With MACE-MPA-0 (machine-learned potential), we obtain for LaCu2BiO2Se2 in P4mm a volume of 18.1 Å³/atom.
With r2SCAN+D3(BJ), we obtain for ZrTaSeTe3 in P3m1 (+0.5% biaxial strain in the (0001) plane) a strain normal to the (0001) plane of -0.290 %.
With PBEsol, we obtain for Cu2CdSnSSe3 in Cm (+3% uniaxial strain along [010], other dimensions held) a lowest optical phonon at the zone centre (negative if imaginary) of 51.34 cm⁻¹.
With r2SCAN, we obtain for Zn2PtAg in Pmmm a formation energy of -0.33 eV/atom.
With EV93, we obtain for SrCaMgSe3 in C2/c a hole mass (harmonic mean over directions) of 0.480 m_e.
With PBEsol, we obtain for InAl4P4N in R3m (remark: without LO-TO splitting) a highest zone-center phonon frequency of 685 cm-1.
Calculations on ordered Zn0.5Cd0.5Se in P-4m2 with SCAN (remark: doubtful: it includes the strain energy of another functional's geometry) yield a formation energy of -0.72 eV/atom.
Calculations on TlCdInBr6 in P312 with PBEsol yield a volume of 33.7 Å³/atom.
With TM, we obtain for potassium metatitanate in Imm2 a volume of 15.4 Å³/atom.
Calculations on RbLiZnO2 in P3m1 (on the lattice of KLiZnO2) with HSE06 yield a calculated smallest direct gap of 3.772 eV.
Calculations on Ti5SnIn2O2 in I4/mmm with MACE-MPA-0 (machine-learned potential) (remark: doubtful: the cell and its end members may not have kept one structure) yield an energy of mixing from Ti3InO and Sn3InO in the Pm-3m structure of 42.71 meV/atom.
With AM05, we obtain for CsCoS2 in Immm (remark: doubtful: it includes the strain energy of another functional's geometry) a formation energy of -0.73 eV/atom.
Calculations on cubic mercury telluride in F-43m with HSE06 yield a calculated band gap of 0.00 eV. Experimentally, it has a band gap of 0.0 eV (zincblende, 298 K, zero-gap, direct).
With PBEsol, we obtain for YMnAl2 in Cmcm a lowest optical phonon at the zone centre (negative if imaginary) of 126.3 cm⁻¹.
Calculations on NbRh2Zn in P4/mmm with HISS (remark: without LO-TO splitting) yield a highest zone-center phonon frequency of 228 cm-1.
Calculations on IrCu in P4mm with r2SCAN yield a formation energy of 0.13 eV/atom.
Calculations on ZrTaWMo in Pm with EAM (force field) yield a shear modulus (Hill average) of 85.66 GPa, a Young's modulus (Hill average) of 226.1 GPa, a Poisson's ratio (Hill average) of 0.320, a longitudinal speed of sound in a polycrystal of 4.991 km/s, a transverse speed of sound in a polycrystal of 2.569 km/s and an elastic Debye temperature of 328.9 K.
With LAK, we obtain for Rh2Cu3 in R-3m a volume of 14.4 Å³/atom.
With LDA, we obtain for beta-copper(I) tetraiodomercurate(II) a volume of 29.9 Å³/atom. When it is measured, the volume is 32.45 Å³/atom (diffraction).
Calculations on Au4Ni3 in I4/mmm with EAM (force field) (remark: without LO-TO splitting) yield a highest zone-center phonon frequency of 230 cm-1.
Calculations on Sc2BiAsO6 in R3m with HSE06+BSE yield a binding energy of the lowest direct exciton of 0.507 eV, an energy of the lowest bright exciton of 4.716 eV and a refractive index at 589 nm with excitons of 2.193.
Calculations on Zn3Pt6CoNi2 in C2/m with GAM yield a density of states within about 0.4 eV of the Fermi level of 0.880 states/eV per atom, a spin polarisation near the Fermi level of -60.24 % and a largest spin moment on one atom of 2.163 μB.
Calculations on ordered BaS0.5Te0.5 in R3m with MS2 yield a volume of 37.7 Å³/atom.
With PBE0, we obtain for SnSi7 in P-4m2 (+1.2% biaxial strain in the (001) plane) a calculated smallest direct gap of 1.628 eV.